r2SCAN+D3(BJ) gives C5FeO5 in C2/c, no. 15 (-1.2% equibiaxial strain in (100)) (remark: doubtful) a harmonic mean of the directional hole effective masses of 6.272 m_e. DFT-PBEsol predicts that AlHfTaO6 in P4_2nm, no. 102 (lattice fixed to that of AlGeTaO6) has a m_e* of 0.96 m_e. DFT-r2SCAN predicts that MnAu14Sn in P4/mmm, no. 123 has a density of states N(E) averaged over approximately E_F ± 0.4 eV of 0.331 states/eV per atom, a spin polarization P close to the Fermi level of -2.91 % and a largest atomic spin magnetic moment of 4.488 Bohr magnetons. PET-OMAD-S (machine-learned potential) gives HfRuGe in P-6m2, no. 187 a formation energy of -0.61 eV per atom. WC predicts that RuNiCu in Imm2, no. 44 (+2.4% [010] uniaxial strain) has a computed bandgap of 0.00 eV. PET-OMAD-S (machine-learned potential) predicts that HfTiNbSn in P4mm, no. 99 (+0.8% equibiaxial strain in (001)) has an energy difference ΔE with respect to the unstrained lattice of 1.394 meV per atom and an average in-plane normal stress (+ tensile, − compressive) of 1.467 GPa. DFT-r2SCAN gives K2BaSnI6 in R3, no. 146 a mean atomic volume of 49.1 Å³ per atom. PET-OMat-S (machine-learned potential) predicts that Gd2CN2O2 in P-3m1 (+0.75% biaxial strain in the (0001) plane) has an energy difference ΔE with respect to the unstrained lattice of 0.905 meV per atom and an average in-plane normal stress (+ tensile, − compressive) of 1.290 GPa. SevenNet-l3i5 (machine-learned potential) predicts that ordered Ca3Sn0.5Si0.5O in P4/mmm, no. 123 has an elastic stiffness c44 of 38.00 GPa, a Poisson's ratio (Hill) of 0.262, a polycrystalline longitudinal sound velocity of 5.818 km/s, a v_t (polycrystal) of 3.306 km/s and a θ_D^el of 391.1 K. DFT-PBEsol gives Cd2HgZnTe4 in Pm a harmonic mean of the directional hole effective masses of 0.092 m_e. r2SCAN-L gives Ca2LaAg2Ga7 in R-3m, no. 166 a density of states N(E) averaged over approximately E_F ± 0.4 eV of 0.375 states/eV per atom. MS-PBEl gives Ti3MoAl2 in P-3m1, no. 164 a density of states N(E) averaged over approximately E_F ± 0.2 eV of 0.401 states/eV per atom. DFT-r2SCAN gives barium metaniobate in Pmma, no. 51 (+1.2% equibiaxial strain in (001)) (remark: doubtful) a harmonic mean of the directional hole effective masses of 2.801 m_e. rev-vdW-DF2 gives Na2PdI6 in R-3 a mean atomic volume of 34.6 Å³ per atom. MACE-MPA-0+D3(BJ) (machine-learned potential) gives Ca2AuO2Cl in R-3m, no. 166 a lowest zone-center optical phonon frequency (negative if imaginary) of 74.52 cm⁻¹. DFT-PBEsol gives Li6PO5Br in F-43m, no. 216 a Poisson's ratio (Hill) of 0.272, a polycrystalline longitudinal sound velocity of 6.333 km/s, a v_t (polycrystal) of 3.543 km/s and a θ_D^el of 529.8 K. DFT-PBEsol predicts that MgAl2O4 spinel in Fd-3m (-0.75% uniaxial strain along [111]) has a reflectivity at 589 nm of 7.931 %, a n(589 nm) of 1.784, a 589 nm extinction coefficient of 0.000, a n(193 nm) of 2.034 and a 193 nm extinction coefficient of 0.205. As measured, unstrained MgAl2O4 (spinel, Fd-3m) has a refractive index of 1.71 (single crystal, at 589 nm, refractometer). MACE-MPA-0+D3(BJ) (machine-learned potential) gives stibnite antimony trisulfide in Pnma, no. 62 (+0.75% equibiaxial strain in (100)) a mean atomic volume of 24.2 Å³ per atom. In the lab, unstrained Sb2S3 (Pnma) shows a volume of 24.36 Å³/atom (diffraction). MACE-MPA-0 (machine-learned potential) predicts that Co2Cu in P-3m1, no. 164 has a Voigt–Reuss–Hill shear modulus of 87.34 GPa, an E_Hill of 224.9 GPa, an elastic stiffness c11 of 323.9 GPa, an elastic stiffness c12 of 129.2 GPa, an elastic stiffness c13 of 86.01 GPa and an elastic stiffness c33 of 338.5 GPa. PET-OMat-S (machine-learned potential) gives CdCu4In in F-43m, no. 216 a mean atomic volume of 15.0 Å³ per atom. HSE06+D3(BJ) predicts that C2H8ClNOPb in P-1, no. 2 (remark: without LO-TO splitting) has a highest Γ-point phonon frequency of 3193 cm⁻¹. SCAN predicts that ordered KLi2Sb0.5As0.5 in Pmm2, no. 25 (+2.25% equibiaxial strain in (001)) has a median ħω of optical transitions of 3.861 eV, an energy difference ΔE with respect to the unstrained lattice of 3.864 meV per atom and an average in-plane normal stress (+ tensile, − compressive) of 1.094 GPa. DFT-r2SCAN predicts that gallium tantalate in C2/m, no. 12 has a harmonic mean of the directional hole effective masses of 2.685 m_e. HSE06+BSE predicts that PbH3Br in Cmc2_1, no. 36 (at 2.5 gigapascals) has a refractive index at λ = 589 nm from the Bethe–Salpeter equation of 2.373. DFT-HSE06 predicts that ordered Ga0.25Al0.75P0.5Sb0.5 in Amm2, no. 38 (uniaxial ε_[001] = -3%, ε_⊥ = 0) has an avg. NN distance r_NN of 2.449 Å, a smallest first-neighbour distance of phosphorus of 2.401 Å and a maximum first-shell P–neighbour separation r_max of 2.413 Å. PET-OMat-S (machine-learned potential) gives Ge13C in I-4m2, no. 119 a compression modulus of 62 GPa. r2SCAN-L gives Mg4CuGa in I422, no. 97 (remark: doubtful: it includes the strain energy of another functional's geometry) a formation energy of -0.10 eV per atom. PET-OMat-S (machine-learned potential) gives NaGeBi in P6_3mc, no. 186 a compression modulus of 23 GPa. PET-MAD-S 1.6 (machine-learned potential) predicts that CaTiCl6 in R-3m, no. 166 (remark: without LO-TO splitting) has a highest Γ-point phonon frequency of 374 cm⁻¹. DFT-HSE06 gives Nb2CoAl4 in Cm, no. 8 (FM ordering) (remark: doubtful: it includes the strain energy of another functional's geometry) a formation energy of -0.33 eV per atom. SevenNet-l3i5 (machine-learned potential) gives ordered In0.6Ga0.4As0.4Sb0.6 in R3m, no. 160 a mean atomic volume of 31.4 Å³ per atom. DFT-HSE06 predicts that In2AlF6 in C2/m, no. 12 has a computed bandgap of 0.00 eV.